DFT results

Within MACE-MPA-0 (machine-learned potential), hexagonal scandium cobalt silicide ScCo4Si (space group No. 187) is found to have a bulk modulus K of 161 GPa.
As measured, Fe3Pt (Pm-3m) has a volume of 12.97 Å³/atom (diffraction). Within DFT (LDA), L12 Fe3Pt (remark: doubtful) is found to have a cell volume per atom of 11.0 Å^3/atom.
Within DFT-PBE, Nb3W4Mo (space group Cmm2) (+2% biaxial strain in the (001) plane) is found to have a density of states within about 0.2 eV of the Fermi energy of 0.642 states/eV per atom, a strain energy per atom of 14.92 meV per atom and an average in-plane stress (tensile positive) of 6.932 GPa.
Within DFT-PBEsol, monoclinic lead cadmium sulfide PbCdS2 (space group No. 8) is found to have a computed energy band gap of 0.91 eV.
Within HSE06@PBE, TaNbO5 (space group P2/m) (+0.75% biaxial strain in the (001) plane) is found to have a computed minimum direct energy gap of 4.492 eV.
monoclinic magnesium copper oxide MgCu5O6 (space group No. 8) was studied in DFT-PBE, where its density of states within about 0.4 eV of the Fermi energy equals 0.984 states/eV per atom, its spin polarization ratio near the Fermi energy equals -15.81 % and its maximum local spin moment equals 0.295 μ_B.
Within HSEsol, trigonal As1 Bi1 Ge2 Te5 (space group No. 156) (P3m1 atomic arrangement with 20% mixed pairs) is found to have a computed energy band gap of 0.63 eV.
V2Mo2Ge3Si5 (space group Amm2) was studied in SCAN, where its computed energy band gap equals 0.00 eV.
Within DFT-r2SCAN, orthorhombic intermetallic Ni3Fe (space group No. 59) (remark: doubtful: it includes the strain energy of another functional's geometry) is found to have a relative energy E_rel (reference: R-3m structure) of -81.97 meV per atom.
monoclinic As2 In4 N1 P1 (space group No. 6) ([010] axis strained uniaxially by +1.2%) was studied in PBEsol+D3, where its computed energy band gap equals 0.00 eV.
Within DFT-PBEsol, monoclinic hafnium titanium vanadium oxide Hf2TiVO8 (space group No. 8) (ε_biax = +2.4% in the (001) plane) is found to have a computed energy band gap of 0.57 eV.
Within MACE-MPA-0 (machine-learned potential), D019 Ti3In (space group No. 194) is found to have a ΔEf of -0.14 eV per atom.
Within LAK, monoclinic hafnium titanium molybdenum silicide HfTiMo2Si4 (space group No. 6) (remark: doubtful: it includes the strain energy of another functional's geometry) is found to have a ΔEf of -0.42 eV per atom.
Within HSE06@PBE, SnCdTe2 (space group R3m) (remark: doubtful: the gap is so narrow that the bands may be crossed or inverted) is found to have a computed energy band gap of 0.13 eV.
tetragonal Cl2 Cu2 Mg3 O4 (space group No. 139) was studied in PET-OMAD-S (machine-learned potential), where its cell volume per atom equals 13.3 Å^3/atom.
Within DFT-PBE, monoclinic indium gallium nitride InGa5N6 (space group No. 8) (ε_biax = +1% in the (001) plane) is found to have a computed minimum direct energy gap of 1.044 eV.
Within DFT (LDA), orthorhombic lead tin oxide PbSnO2 (space group No. 28) (ε_biax = +1% in the (001) plane) (remark: doubtful: the k-points may have missed a band edge, or a crossing of bands) is found to have a computed energy band gap of 1.34 eV.
trigonal Re1 S3 Se1 Ti1 (space group No. 156) was studied in PET-OMat-S (machine-learned potential) (remark: doubtful: it includes the strain energy of another functional's geometry), where its ΔEf equals -0.65 eV per atom.
Within PW91, orthorhombic indium aluminum nitride In3AlN4 (space group No. 65) is found to have an electron effective mass of 0.10 m_0.
Within DFT-PBEsol, orthorhombic Hg1 Se2 Te2 Zn3 (space group No. 25) ([100] axis strained uniaxially by +1%) (remark: without LO-TO splitting) is found to have a top zone-centre optical mode of 208 1/cm.
Within HSE06@PBE, Ga8As7P (space group P3m1) (-0.8% biaxial strain in the (0001) plane) is found to have a computed energy band gap of 1.45 eV.
Within PET-MAD-S 1.6 (machine-learned potential), orthorhombic O8 Si3 Sn1 (space group No. 25) ([001] axis strained uniaxially by +1%) is found to have a strain energy per atom of 1.380 meV per atom and a uniaxial normal stress (compression negative) of 5.008 GPa.
Within DFT-r2SCAN, LiCu2CrF7 (space group C2/c) is found to have a computed band gap on the k-point mesh, which may exceed the true gap (0 if below 0.1 eV) of 0.00 eV.
rhombohedral La1 O6 Ru2 Sb1 (space group No. 146) was studied in MACE-MPA-0 (machine-learned potential), where its lowest zone-center optical phonon frequency (negative if imaginary) equals 87.97 1/cm.
rhombohedral yttrium scandium aluminum nitride Y2ScAlN4 (space group No. 160) was studied in MACE-MPA-0 (machine-learned potential), where its C44 equals 110.1 GPa, its Voigt-Reuss-Hill Poisson ratio ν_VRH equals 0.261, its speed of sound (longitudinal, polycrystalline) equals 7.958 km s⁻¹, its aggregate shear-wave velocity VS equals 4.524 km s⁻¹ and its Debye temperature (elastic) equals 647.3 K.
Within HSEsol, tetragonal scandium aluminum nitride Sc2AlN3 (space group No. 139) is found to have a computed energy band gap of 1.28 eV.
Ag2TaNbS6 (space group P4/m) (at 6 GPa) was studied in DFT-r2SCAN, where its density of states within about 0.2 eV of the Fermi energy equals 0.172 states/eV per atom.
Within PBE+D3(BJ), orthorhombic H4 O3 Sr1 (space group No. 26) (biaxially strained by +1.6% in the (100) plane, cell otherwise fixed) is found to have a mean NN distance of 1.197 Å, a minimum first-shell coordination distance d_min of H of 0.975 Å and a longest H bond length in the first coordination shell of 1.015 Å.
Within DFT-r2SCAN, trigonal As1 Ga2 N1 (space group No. 156) (ε_biax = -2.4% in the (0001) plane) is found to have a strain energy per atom of 13.20 meV per atom and an average in-plane stress (tensile positive) of -5.504 GPa.
Within DFT-r2SCAN, cubic intermetallic FeCoNi2 (space group No. 216) is found to have a computed energy band gap of 0.00 eV.
Within revPBE, rhombohedral BiFeO3 (space group No. 161) (remark: not the ground state; doubtful) is found to have a relative energy E_rel (reference: Pnma structure) of -1.40 meV per atom.
Within DFT-PBE, trigonal In3 N1 Sb2 (space group No. 156) is found to have a ΔEf of 0.20 eV per atom.